{"compound": "Re₄MnNi₄As₂TeO₂₈", "space_group": "P312, no. 149", "method": "r2SCAN+U+rVV10", "average volume per atom [Å³ per atom]": 12.2}
{"compound": "Na2Sr3LaCuZn4Si5", "space_group": "R3m", "method": "r2SCAN+rVV10", "shear elastic modulus [GPa]": 40, "elastic modulus [GPa]": 94}
{"compound": "Cs8(N3)7(OH)", "space_group": "Pmm2", "method": "hybrid DFT (HSE06)", "calculated SOC-corrected band gap [eV]": 4.85}
{"compound": "Co₈La₃K₂Ge₈", "space_group": "I4/mmm, no. 139", "method": "r2SCAN+rVV10", "heat of formation [eV atom⁻¹]": -0.39}
{"compound": "Ta₁₂C₇", "space_group": "P31m, no. 157", "method": "DFT (r2SCAN)", "net spin moment [Bohr magnetons per atom]": 0.00}
{"compound": "FeTi3TaO10", "space_group": "Imma", "method": "hybrid DFT (HSE06)", "calculated electronic band gap [eV]": 1.63}
{"compound": "OsRh2Ir3", "space_group": "Cmmm", "method": "DFT (r2SCAN)", "net spin moment [Bohr magnetons per atom]": 0.00}
{"compound": "RhPdAuIn2", "space_group": "Pmc21", "method": "r2SCAN+rVV10", "net spin moment [Bohr magnetons per atom]": 0.00}
{"compound": "GdFeO3-type barium zirconium sulfide", "system": "start: r²SCAN", "observed": "band gap 1.92 eV (single crystal, 295 K, band-to-band photoluminescence)", "method": "G₀W₀@r2SCAN", "smallest direct energy gap from single-shot GW with r²SCAN orbitals and eigenvalues [eV]": 1.91, "difference between the direct and fundamental band gaps (G0W0 from r2SCAN) [eV]": 0.00}
{"compound": "CoMg₄LiF₁₂", "space_group": "P2₁, no. 4", "method": "DFT (r2SCAN)", "shear elastic modulus [GPa]": 47, "elastic modulus [GPa]": 119}
{"compound": "Mg3BN3", "space_group": "P63/mmc", "observed": "density 2.4 g/cm³ (hexagonal, Mg3BN3(I), low-pressure phase, calculated from lattice parameters)", "method": "DFT (r2SCAN)", "density [g/cm³]": 2.41, "decomposition energy ΔE_d (compound minus competing phases) [meV per atom]": 16, "cohesion energy [eV atom⁻¹]": 4.71}
{"compound": "SnICl", "space_group": "Pca21", "method": "r2SCAN+rVV10", "shear elastic modulus [GPa]": 9, "elastic modulus [GPa]": 22}
{"compound": "Tl₂NaSbTe₃", "space_group": "P2₁3, no. 198", "method": "r2SCAN+rVV10", "density [g/cm³]": 6.58, "decomposition energy ΔE_d (compound minus competing phases) [meV per atom]": 21, "cohesion energy [eV atom⁻¹]": 2.74}
{"compound": "KY4Th3As6Te2", "space_group": "P63/mmc", "method": "DFT (r2SCAN)", "bulk modulus [GPa]": 67}
{"compound": "CuIn₁₅Si₇O₄₀S", "space_group": "Pm, no. 6", "method": "r2SCANh", "average volume per atom [Å³ per atom]": 14.2}
{"compound": "Ni₂₄Mg₁₁SrO₃₆", "space_group": "Cmmm, no. 65", "method": "r2SCAN+U", "average volume per atom [Å³ per atom]": 9.4}